Simulation summary

crystal & space group & case & experiment & functional & remark & result \\
\hline
strontium phosphide SrP & P$\bar{6}$2m & selenium incorporated on the phosphorus sublattice (SeP) (site 1 of 2), 1 out of 18 & - & r²SCAN+SOC & - & calculated largest E$_g$ near the Fermi energy 0.388 eV; calculated electronic gap between occupied and empty levels 0.000 eV \\
wurtzite GaN & P6$_3$mc & rhenium incorporated on the gallium sublattice (ReGa), 1 out of 18 & undoped GaN (wurtzite, P63mc): band gap = 3.4 eV (at Γ) & WC & - & calculated largest E$_g$ near the Fermi energy 2.062 eV; calculated electronic gap between occupied and empty levels 0.000 eV \\
Si$_7$C & I$\bar{4}$2m & nitrogen incorporated on the carbon sublattice (NC), 1 out of 8 & - & HSE & - & calculated largest E$_g$ near the Fermi energy 0.793 eV; calculated electronic gap between occupied and empty levels 0.000 eV \\
actinium thallium iodide AcTlI & - & 2D sheet & - & HSE & - & calculated largest E$_g$ near the Fermi energy 0.753 eV; calculated electronic gap between occupied and empty levels 0.753 eV \\
Sr4CaTe5 & I4/mmm & - & - & r²SCAN+D3(BJ)-ATM & - & calculated largest E$_g$ near the Fermi energy 2.119 eV; calculated electronic gap between occupied and empty levels 2.119 eV \\
Ba$_2$SrB$_2$O$_6$ & R$\bar{3}$m & - & - & GGA-PBEsol & - & calculated largest E$_g$ near the Fermi energy 3.609 eV; calculated electronic gap between occupied and empty levels 3.609 eV \\
strontium scandium rhodium oxide Sr$_3$ScRhO$_6$ & R$\bar{3}$c & iridium incorporated on the rhodium sublattice (IrRh), 1 out of 4 & - & HSE & - & calculated largest E$_g$ near the Fermi energy 3.964 eV; calculated electronic gap between occupied and empty levels 3.964 eV \\
K2TeSe3 & P21/c & - & - & HSE & - & calculated largest E$_g$ near the Fermi energy 2.632 eV; calculated electronic gap between occupied and empty levels 2.632 eV \\
magnesium tin fluoride MgSnF$_6$ & R$\bar{3}$ & bismuth incorporated on the tin sublattice (BiSn), 1 out of 4 & - & optB86b-vdW & - & calculated largest E$_g$ near the Fermi energy 3.219 eV; calculated electronic gap between occupied and empty levels 0.232 eV \\
magnesium lead tin sulfide Mg$_2$Pb$_2$SnS$_5$ & R3m & iodine incorporated on the sulfur sublattice (IS) (site 1 of 5), 1 out of 15 & - & HSE & - & calculated largest E$_g$ near the Fermi energy 0.362 eV; calculated electronic gap between occupied and empty levels 0.000 eV \\
ZrSiO$_4$ & I4$_1$/amd & cadmium incorporated on the zirconium sublattice (CdZr), 1 out of 6 & undoped ZrSiO4 (I41/amd): band gap = 7.1 eV (estimate from synchrotron-excited luminescence spectra) & CAM-B3LYP & doubtful: the cell isn't fully relaxed & calculated largest E$_g$ near the Fermi energy 5.547 eV; net magnetic moment of the simulation cell (spin only) 2 Bohr magnetons; max. atomic spin moment m$_s$ 0.380 Bohr magnetons \\
SrBPO$_5$ & P3$_1$ & antimony incorporated on the phosphorus sublattice (SbP), 1 out of 9 & - & r²SCANh & doubtful: the cell isn't fully relaxed & calculated largest E$_g$ near the Fermi energy 5.116 eV; calculated electronic gap between occupied and empty levels 5.116 eV \\
MgCu$_2$SiS$_4$ & Pmn2$_1$ & lead incorporated on the copper sublattice (PbCu), 1 out of 8 & undoped MgCu2SiS4 (orthorhombic, Pmn21): band gap = 3.2 eV & HSE & - & calculated largest E$_g$ near the Fermi energy 2.108 eV; calculated electronic gap between occupied and empty levels 0.000 eV \\
Ba$_2$AlSiP & P$\bar{1}$ & neutral barium monovacancy (VBa) (14-fold site), 30-atom supercell & - & GGA-PBEsol & - & calculated largest E$_g$ near the Fermi energy 0.288 eV; calculated electronic gap between occupied and empty levels 0.000 eV \\
MgZn2Te3 & P21 & Al substituting for Zn (site 1 of 2), 1 in 8 & - & GGA-PBEsol & - & calculated largest E$_g$ near the Fermi energy 1.417 eV; calculated electronic gap between occupied and empty levels 0.000 eV \\
sodium neptunium oxide Na$_5$NpO$_6$ & C2/m & fluorine incorporated on the oxygen sublattice (FO) (site 1 of 2), 1 out of 18 & - & HSE & doubtful & calculated largest E$_g$ near the Fermi energy 2.878 eV \\
Li$_2$MnTeO$_6$ & C2 & - & - & r²SCAN+rVV10 & - & calculated largest E$_g$ near the Fermi energy 2.162 eV; calculated electronic gap between occupied and empty levels 2.162 eV \\
Cd2SnSiO6 & R3 & Sb substituting for Sn, 1 in 4 & - & AM05 & - & calculated largest E$_g$ near the Fermi energy 1.512 eV; calculated electronic gap between occupied and empty levels 0.000 eV \\
indium aluminum antimonide InAl$_3$Sb$_4$ & I$\bar{4}$2m & neutral indium on the aluminum site (InAl) (site 2 of 2), 32-atom supercell & - & CAM-B3LYP & - & calculated largest E$_g$ near the Fermi energy 3.859 eV; calculated electronic gap between occupied and empty levels 3.859 eV \\
MgCd2Hg2S5 & Imm2 & neutral Cd vacancy (site 2 of 2), 30-atom cell & - & HSE & doubtful: the moment doesn't fit the electron count, so bands are partly filled on this k-mesh & calculated largest E$_g$ near the Fermi energy 1.444 eV; calculated electronic gap between occupied and empty levels 0.000 eV; net magnetic moment of the simulation cell (spin only) 1 Bohr magnetons; max. atomic spin moment m$_s$ 0.285 Bohr magnetons \\
TiSn$_3$SSe$_7$ & P3m1 & scandium incorporated on the titanium sublattice (ScTi), 1 out of 4 & - & HSE & - & calculated largest E$_g$ near the Fermi energy 0.754 eV; calculated electronic gap between occupied and empty levels 0.000 eV \\
InGa$_5$P$_2$As$_4$ & Pmm2 & - & - & SG4 & - & calculated largest E$_g$ near the Fermi energy 0.558 eV; calculated electronic gap between occupied and empty levels 0.558 eV \\
InAl$_2$PAs$_2$ & P3m1 & - & - & HSE & - & calculated largest E$_g$ near the Fermi energy 1.622 eV; calculated electronic gap between occupied and empty levels 1.622 eV \\
cesium indium sulfide CsIn$_5$S$_8$ & C2/m & neutral sulfur monovacancy (VS) (site 4 of 4), 28-atom supercell & - & r²SCAN & - & calculated largest E$_g$ near the Fermi energy 1.490 eV; calculated electronic gap between occupied and empty levels 1.490 eV \\